Task: estimate the MACE-MPA-0 (machine-learned potential) result for layered LiNbO2 (+1% (0001) biaxial strain).
Answer: volume 10.3 Å³/atom
Experimentally, unstrained LiNbO2 (P63/mmc) has a volume of 9.66 Å³/atom (diffraction).

Q: What does SevenNet-l3i5 (machine-learned potential) give for ScCuOTe (Pmm2) (+1% biaxial strain in the (001) plane)?
A: The volume is 19.3 Å³/atom.

Task: estimate the LDA result for Ga3Al3NSb5 (Pmm2).
Answer: volume 25.0 Å³/atom

Task: estimate the PET-OMAD-S+D3(BJ) (machine-learned potential) result for 24R-SiC (R3m, rhombohedral).
Answer: volume 10.2 Å³/atom
In experiments on it, the volume is 10.37 Å³/atom (24-layer polytype, diffraction).

Q: What does PBE give for Ge2ZrTiO6 (Amm2, orthorhombic)?
A: The volume is 13.8 Å³/atom.

Q: What does r2SCAN give for AlSiGeTaO8 (I-4m2, tetragonal) (+1% (001) biaxial strain)?
A: The volume is 10.2 Å³/atom.

Q: What does PET-MAD-S 1.6+D3(BJ) (machine-learned potential) give for As4S4TeSe (Imm2, orthorhombic) (+1.5% [100] uniaxial strain)?
A: The volume is 28.4 Å³/atom.

Q: What does WC give for TaNbC2 (P4/mmm, tetragonal)?
A: The volume is 11.0 Å³/atom.